First-principles data

Calculations on NiCuAs (P4/nmm) with LDA yield a density of states within about 0.2 eV of the Fermi level of 0.656 states/eV per atom.

With r2SCAN+rVV10, we obtain for Nb6InSn (No. 200) a density of states within about 0.2 eV of the Fermi level of 1.440 states/eV per atom.

Calculations on Mg2PtZn (P63/mmc) with r2SCAN+D3(BJ)-ATM yield a volume of 17 Å³/atom.

Calculations on CaNiC (P42/mmc) with WC yield a volume of 15 Å³/atom.

With PET-MAD-S 1.6 (machine-learned potential), we obtain for Mg3Zr2 (No. 166) (remark: without LO-TO splitting) a highest zone-center phonon frequency of 244 cm-1.

Calculations on TiO2 (No. 12) with r2SCAN yield a lowest optical phonon at the zone centre (negative if imaginary) of 139.3 cm⁻¹, a mean electronic relative permittivity of 5.615 and a long-wavelength refractive index (mean over directions) of 2.370. When TiO2 (P42/mnm) is measured, the electronic permittivity is 6.34 (average over crystal directions). When TiO2 (anatase, I41/amd) is measured, the refractive index is 2.6 (at 589 nm, single listed index).

With PBEsol, we obtain for CdP2O6 (No. 162) a calculated band gap of 4.1 eV.

With N12, we obtain for TiTa2 (No. 139) a resistivity times mean free path, ρλ (in the basal plane) of 4.163 10⁻¹⁶ Ω m² and a resistivity times mean free path, ρλ (along c) of 5.539 10⁻¹⁶ Ω m².

Calculations on B8 AlAs (uniaxial [0001] strain of +2%) with LDA yield a volume of 18 Å³/atom. Measurements on unstrained AlAs (F-43m) find a volume of 22.67 Å³/atom (diffraction).

With HSE06, we obtain for dolomite CaMgC2O6 (R-3) (+1.5% uniaxial strain along [0001], other dimensions held) a calculated band gap of 7.2 eV.

Calculations on CaScNi2Ga2 (No. 164) with HSE06 yield a density of states within about 0.2 eV of the Fermi level of 0.568 states/eV per atom.

Calculations on KAuS (Pnma) with HSE06 (remark: without LO-TO splitting) yield a highest zone-center phonon frequency of 336 cm-1.

Calculations on Cd2HgSe3 (No. 115) with r2SCAN+SOC yield a calculated band gap of 0.3 eV.

Calculations on Ru5Ge (No. 10) with SOGGA yield a volume of 13 Å³/atom.

With PET-OMat-S (machine-learned potential), we obtain for MgRuIrSn (No. 216) a shear modulus (Hill average) of 88.89 GPa, a Young's modulus (Hill average) of 227.2 GPa, an elastic constant C11 of 269.7 GPa, an elastic constant C12 of 121.4 GPa, an elastic constant C44 of 100.3 GPa and a Poisson's ratio (Hill average) of 0.278.

With HSE06, we obtain for InGa3P4 (No. 215) (constrained to the InGa3As4 lattice) a calculated band gap of 1.3 eV.

With HSE06, we obtain for RhCu2Al3 (No. 164) a calculated band gap of 0.0 eV.

Calculations on BeCd4Se3Te2 (No. 44) (1 GPa) with HSE06 (remark: without LO-TO splitting) yield a highest zone-center phonon frequency of 451 cm-1.

With PET-OMAD-S (machine-learned potential), we obtain for TiSiC2 (No. 115) a volume of 12 Å³/atom.

With GFN1-xTB (tight binding), we obtain for PbSiGe6 (No. 82) (under biaxial strain of +3% in the (001) plane) a density of states within about 0.2 eV of the Fermi level of 0.045 states/eV per atom, an energy relative to the unstrained cell of 12.51 meV/atom and a mean in-plane stress, positive in tension of 2.490 GPa.

Calculations on TiAuZn (No. 164) (constrained to the TiRhZn lattice) with PBEsol+SOC yield a density of states within about 0.2 eV of the Fermi level of 0.520 states/eV per atom.

With r2SCAN, we obtain for NaCuAl2Se4 (No. 82) a formation energy of -0.9 eV/atom.

With r2SCAN, we obtain for ScTi2Zn6 (No. 191) a density of states within about 0.2 eV of the Fermi level of 0.718 states/eV per atom.

Calculations on IrSiSe (No. 14) with LDA (remark: doubtful: it includes the strain energy of another functional's geometry) yield a formation energy of -0.6 eV/atom.